- antiperovskite Ti3InN, point defect Ca_In, 1 in 8: MACE-MPA-0 (machine-learned potential) substitutional energy 2.85 eV
- Sr4IrO6 (R-3c, no. 167): AM05 largest atomic spin magnetic moment 0.574 Bohr magnetons
- In2GeS(1 1 0) surface (I-42d, no. 122), 4.2 Å film: sX-LDA ionization potential (IP) 5.27 eV
- CoTeI (Pmmn), sheet, 1 layer: DFT-r2SCAN WF 5.25 eV
- Zr2PdNiCu2In2 (P-4m2), Co substituting for Cu (site 2 of 2), 1 in 8: DFT-PBEsol density of states within about 0.4 eV of the Fermi energy 0.466 states/eV per atom, spin polarisation of the electronic states near the Fermi level -1.86 %, total magnetization of the cell 1.484 Bohr magnetons, largest atomic spin magnetic moment 1.216 Bohr magnetons
- Ca2H3Br(11-20) surface (P-3m1, no. 164), 11.6 Å film: MACE-MPA-0 (machine-learned potential) surface energy 0.51 J/m2
- YAuSi (P63/mmc, no. 194): DFT-PBEsol density of states within about 0.4 eV of the Fermi energy 0.454 states/eV per atom
- Ta5V5Si6 (Amm2, no. 38), point defect N_i (q = 0), 32-atom cell, from the pure elements: optB88-vdW (remark: doubtful: it includes the strain energy of another functional's geometry) E_form -3.94 eV
- mitrofanovite Pt3Te4 (R-3m, no. 166), point defect Au_Pt (next to 6 Te), 1 in 12: r²SCAN+D3(BJ)-ATM density of states within about 0.4 eV of the Fermi energy 0.350 states/eV per atom
- IrPdSi2(0 1 0) surface (Pmc21, no. 26), 12.1 Å film: HSEsol density of states within about 0.2 eV of the Fermi energy 0.149 states/eV per atom
- tin disulfide (R-3m, no. 166): DFT-HSE06 computed largest gap near EF 2.257 eV, computed HOMO-LUMO gap 2.257 eV; vs observed: SnS2 (2H polytype, hexagonal layered, P-3m1): band gap 2.25 eV (single crystal, 300 K, FTIR optical absorption)
- Sc2Pd2Ga (Immm): DFT-PBEsol (remark: without LO-TO splitting) maximum zone-center phonon frequency (no LO-TO splitting) 257 cm-1
- In2AsSb (Pmc21), (110) surface, 11.6 Å film: HSEsol computed band gap Eg 1.05 eV; vs observed: InAs0.50Sb0.50 (alloy, zinc blende, F-43m): band gap 0.11 eV (film, 5 K, magneto-infrared transmission)
- Fe6PtPdNi2(1 1 0) surface (P4mm, no. 99), 5.6 Å film: DFT-HSE06 net magnetization 2.15 μB/atom
- Zr4PtCu (P2/m, no. 10): DFT-r2SCAN unit-cell parameter a 4.632 Å, cell length b 4.634 Å, c-axis lattice parameter 5.983 Å, density 8.745 g/cm^3, nearest-neighbor distance averaged over all atoms 2.876 Å, average nearest-neighbor distance around Zr (CN = 13) 3.118 Å
- Sc5Pd4Zn(1 0 1) surface (P4/mmm, no. 123), 9.6 Å film: BEEF-vdW WF 3.88 eV